First-principles data

- ordered AgCl0.5Br0.5 (R-3m, No. 166): revPBE calculated band gap 0.87 eV
- Mg4H2O5 (P-3m1, No. 164), 2D sheet, number of layers: 2: HSE06@PBE calculated band gap 4.17 eV
- (1 1 0)-oriented Ga2Al2PN3 surface (Fmm2, No. 42), 7.2 Å slab: DFT (PBE) calculated band gap 0.50 eV
- ZrSnS4, 2D sheet: HSE06 hybrid DFT calculated band gap 1.10 eV
- Ga2AlNP2 (Imm2), (100) surface, 7.2 Å film: HSE06@PBE calculated band gap 1.29 eV
- Sn2GeSSe5 (Cm, No. 8): PBE+D3(BJ) (remark: doubtful: the gap is so narrow that the bands may be crossed or inverted) calculated band gap 0.14 eV
- Hf2P3I3 (Pm, No. 6), 2D sheet, 1 ML: DFT (PBEsol) calculated band gap 0.00 eV
- (1 0 0)-oriented TiNbSi2 surface (Immm, No. 71), 5.4 Å slab: DFT (PBEsol) calculated band gap 0.00 eV
- Cs3Rb3Cl3IBr2 (Cmm2, No. 35): HSE06 hybrid DFT calculated band gap 5.41 eV
- (11-20)-oriented InAl2Sb3 surface (P3m1, No. 156), 9.0 Å slab: DFT (PBE) calculated band gap 0.84 eV
- zincblende Si0.5Ge0.5: HSE06@PBE calculated band gap 1.14 eV; vs measured: Si0.5Ge0.5 (alloy, amorphous): optical gap = 1.45 eV (film, hydrogenated a-Si,Ge:H, about 50 at.% Ge, glow discharge, Tauc plot)
- geikielite (MgTiO3) (R-3): PBE+U calculated band gap 3.68 eV; vs measured: band gap = 3.7 eV (geikielite)
- (0 0 1)-oriented B1 caesium chloride surface, 3.4 Å slab: HSE06@PBE calculated band gap 5.61 eV; vs measured: bulk CsCl (Pm-3m): band gap = 8.3 eV
- InAlS3 (R3c, No. 161): PBE0@PBE calculated band gap 3.33 eV
- Ga3AlP2As2 (Cm, No. 8): HSE06@PBE calculated band gap 1.91 eV
- SnO (Pmn21), sheet, 1 layer: optB86b-vdW calculated band gap 2.56 eV; vs measured: SnO (P4/nmm): optical gap = 4.2 eV (nanostructure, 1 layer, electron energy-loss onset)
- ordered W0.5Mo0.5S2 (Cm, No. 8): HSE06@PBE calculated band gap 1.31 eV; vs measured: W0.5Mo0.5S2 (alloy, P63/mmc): band gap = 1.4 eV (photoluminescence at ambient conditions)
- fluorite-type SrCl2 (Fm-3m), (110) surface, 17.1 Å film: HSE06@PBE calculated band gap 5.85 eV; vs measured: bulk SrCl2 (Fm-3m): band gap = 7.5 eV
- (1 1 0)-oriented PtNiAl2 surface (Pmmm, No. 47), 8.5 Å slab: DFT (PBEsol) calculated band gap 0.00 eV
- RuNiAl2, thin (110)-oriented layer, thickness ~10 Å, Co replacing the outermost Al atoms: DFT (PBEsol) calculated band gap 0.00 eV
- Ga2Al3InP4As2 (Cm): PBE0@PBE calculated band gap 2.86 eV
- 1T-SnSSe, 2D sheet, number of layers: 3: HSE06@PBE calculated band gap 1.26 eV; vs measured: SnSSe (alloy, P-3m1): band gap = 1.59 eV (nanostructure, diffuse reflectance)
- (0 1 0)-oriented InGaAlSb3 surface (Imm2, No. 44), 4.4 Å slab: DFT (PBEsol) calculated band gap 0.83 eV
- ThCr2Si2-type BaPd2As2 (I4/mmm), (100) surface, 4.4 Å film: DFT (PBE) calculated band gap 0.00 eV; vs measured: bulk BaPd2As2 (I4/mmm): band gap = 0 eV (a metal, no gap)
- Cs2SnI6 (Fm-3m), (111) surface, 13.3 Å film: r2SCAN meta-GGA calculated band gap 0.72 eV
- zinc-blende GaAs (F-43m), (110) surface, 10.2 Å film: DFT-LDA calculated band gap 0.73 eV; vs measured: bulk GaAs (zincblende, F-43m): band gap = 1.4 eV
- SiC (P-6m2): HSE06@PBE calculated band gap 1.32 eV; vs measured: SiC (4H, P63mc): band gap = 3.3 eV (approximate)
- (1 1 0)-oriented OsRuB4 surface (Pmm2, No. 25), 4.9 Å slab: vdW-DF calculated band gap 0.00 eV
- GeSi3 (Imm2): HSE06@PBE calculated band gap 0.89 eV
- MnFe2Co2 (Imm2), (010) surface, 3.5 Å film: DFT-LDA calculated band gap 0.00 eV
- (0001)-oriented α-gallia surface (R-3c, No. 167), 9.0 Å slab: r2SCAN+D3(BJ) calculated band gap 3.53 eV; vs measured: bulk Ga2O3 (α, corundum, R-3c): band gap = 5.1 eV
- VTaTe4 (P2/m): PBE+D3(BJ) calculated band gap 0.00 eV